| compound | space group | system | functional | remark | result | experiment |
|---|---|---|---|---|---|---|
| NiFeBa4O8 | Pc, #7 | - | DFT-PBE | - | shortest distance from Fe to its first shell of neighbours 1.763 Å; longest distance from Fe to its first shell of neighbours 1.797 Å | - |
| thiospinel Ir2CuS4 | - | -1.5% equibiaxial strain in (001) | DFT-PBE | - | energy relative to the unstrained cell 4.506 meV/atom; mean in-plane stress, positive in tension -2.712 GPa | - |
| Zr2PbBaO6 | Cm, #8 | - | DFT-r2SCAN | - | lattice constant a 5.980 Å; lattice constant b 5.914 Å; lattice constant c 8.366 Å; density 6.993 g/cm³; mean distance to the nearest neighbour 2.165 Å; β of the conventional cell 90.10 ° | - |
| platinum disulphide (PtS2) | P-3m1, #164 | +1.6% equibiaxial strain in (0001) | r2SCAN+D3(BJ)-ATM | doubtful: it relaxed to a cell whose proportions differ from the given one's by over 8% | calculated smallest direct gap 1.088 eV | - |
| Ga6Ti2C | Fm-3m, #225 | - | DFT-PBEsol | - | lowest optical phonon at the zone centre (negative if imaginary) -198.4 cm⁻¹ | - |
| Sn3WS7Se | P3m1, #156 | - | HSE03 | - | calculated band gap 0.00 eV | - |
| Zn3Mg3S5Se | P3m1, #156 | - | DFT (LDA) | doubtful: it includes the strain energy of another functional's geometry | energy of formation -1.15 eV per atom | - |
| iron monosilicide (FeSi) | Fm-3m, #225 | - | DFT-HSE06 | not the ground state | largest spin moment on one atom 2.837 μB | - |
| WZrN2 | P-3m1, #164 | - | LDA (VWN) | - | density of states within about 0.2 eV of the Fermi level 0.295 states/eV per atom | - |
| NbTiC2 | P4/mmm, #123 | - | DFT (LDA) | - | energy of formation -0.85 eV per atom | - |
| TiO2 | Fd-3m | +1.5% biaxial strain in the (001) plane | rigid-ion Morse (force field) | - | energy relative to the unstrained cell 2.098 meV/atom; mean in-plane stress, positive in tension 0.960 GPa | - |
| wurtzite InAs | P63mc | - | GFN1-xTB (tight binding) | - | transverse speed of sound in a polycrystal 1.631 km/s; elastic Debye temperature 180.1 K | InAs (F-43m): transverse speed of sound 2.35 km/s; InAs (sphalerite, F-43m): Debye temperature 249 K (0 K) |
| CuAg2Co5 | P3m1, #156 | - | DFT-PBEsol | - | energy of formation 0.25 eV per atom | - |
| SnCuAg2 | C2/m, #12 | at 0.5 GPa | PBE+D3(BJ) | - | density of states within about 0.2 eV of the Fermi level 0.264 states/eV per atom; mean Fermi velocity 9.837 10⁵ m/s | - |
| hexagonal close-packed elemental cadmium | - | - | WC | - | volume 20.7 Å³ per atom | volume 21.59 Å³/atom (diffraction) |
| boron monophosphide (BP) | - | two-dimensional (2D) nanosheet | PET-OMAD-S (machine-learned potential) | - | mean in-plane Young's modulus of the sheet 130.4 N/m | - |
| ScLuY2O6 | P-6m2, #187 | - | SCAN | - | mean electron mass 0.93 electron masses | - |
| GaAlIn2N4 | P3m1, #156 | - | PBE+D3(BJ) | doubtful: it includes the strain energy of another functional's geometry | energy of formation -0.38 eV per atom | - |
| In2TlCr | P42/mnm, #136 | - | DFT-PBE | - | energy of formation 0.21 eV per atom | - |
| NaAg4Cl5 | C2/m | - | PET-MAD-S 1.6 (machine-learned potential) | - | volume 21.6 Å³ per atom | - |
| wurtzite ZnSe | P63mc | +3% biaxial strain in the (0001) plane, other dimensions held | PBEsol+D3 | - | energy relative to the unstrained cell 19.12 meV/atom; mean in-plane stress, positive in tension 4.064 GPa | - |
| Ga2PSb | P-4m2 | +1.5% biaxial strain in the (001) plane, other dimensions held | WC | - | calculated band gap 0.00 eV | - |
| La2CH2 | I-4m2, #119 | - | SevenNet-l3i5+D3(BJ) (machine-learned potential) | - | volume 26.3 Å³ per atom | - |
| TiNaKO3 | C2/c, #15 | uniaxial [010] strain of -1.5% | DFT-PBEsol | - | longest distance from Na to its first shell of neighbours 2.325 Å; mean transverse strain 0.368 % | - |